Computed values

| Compound | Symmetry | Case | Theory | Remark | Highest-frequency Γ mode without LO–TO splitting [1/cm] | observed |
|---|---|---|---|---|---|---|
| Fr6Se2IBr | P-6m2 | biaxially strained by +2% in the (0001) plane | r²SCAN | without LO-TO splitting | 138 | - |
| Ca4N2ClI | R-3m | - | GGA-PBEsol | without LO-TO splitting | 484 | - |
| InSiCN | P3m1 | - | DFT-LDA | without LO-TO splitting | 819 | - |
| Sr2ScNbO6 | C2/m | - | MACE-MPA-0+D3(BJ) (machine-learned potential) | without LO-TO splitting | 784 | - |
| Zn3SeTe2 | Imm2 | - | GGA-PBEsol | without LO-TO splitting | 214 | - |
| SrCa2As2 | P-3m1 | biaxially strained by -1.2% in the (0001) plane | r2SCAN+D3(BJ)-ATM | without LO-TO splitting | 230 | - |
| CsLiO | P4/nmm | - | PET-OMat-S (machine-learned potential) | without LO-TO splitting | 530 | - |
| Mg3STe2 | P-3m1 | +2% biaxial strain in the (10-10) plane, other dimensions held | r²SCAN | without LO-TO splitting | 296 | - |
| LaTe2 | C2/m | -0.75% uniaxial strain along [100] | GGA-PBEsol | without LO-TO splitting | 150 | - |
| CsNaMoCl6 | P312 | (0001)-plane biaxial strain: +2.4%, cell clamped out of plane | MACE-MPA-0 (machine-learned potential) | without LO-TO splitting | 300 | - |
| B19 MoRh | - | - | GGA-PBEsol | without LO-TO splitting | 224 | - |
| RbKAu2Se2 | P-3m1 | - | PET-OMat-S+D3(BJ) (machine-learned potential) | without LO-TO splitting | 146 | - |
| Ca3AlAsO3 | P63/mmc | - | MACE-MPA-0 (machine-learned potential) | without LO-TO splitting | 924 | - |
| CuPt | R-3m | - | r²SCAN | without LO-TO splitting | 257 | - |
| PbS2 | Pnnm | - | GGA-PBEsol | without LO-TO splitting | 486 | - |
| Mg2CdHgZn2Te6 | P2 | +1.2% biaxial strain in the (001) plane | PET-OMat-S (machine-learned potential) | without LO-TO splitting | 247 | - |
| Mo3NbN4 | I4/mmm | - | GGA-PBEsol | without LO-TO splitting | 582 | - |
| BaRh2Cu | R-3m | - | GGA-PBEsol | without LO-TO splitting | 239 | - |
| YPd | Cmcm | - | GGA-PBEsol | without LO-TO splitting | 172 | - |
| SrV2O6 | C2/m | pressure: 4 GPa | r²SCAN | without LO-TO splitting | 928 | - |
| Ta3NbAsN3 | Cm | - | PET-OMAD-S (machine-learned potential) | without LO-TO splitting | 533 | - |
| InWN3 | P21/m | - | GGA-PBEsol | without LO-TO splitting | 925 | - |
| 3R-MoS2 | R3m | pressure: 1 GPa | GFN1-xTB (tight binding) | doubtful: it relaxed to a cell whose proportions differ from the given one's by over 8%; without LO-TO splitting | 407 | MoS2 (P63/mmc) at ambient pressure: highest zone-centre phonon = 470 cm⁻¹ (300 K, infrared reflectivity) |
| Pd4CuGaP | P4/mmm | - | PET-OMat-S (machine-learned potential) | without LO-TO splitting | 317 | - |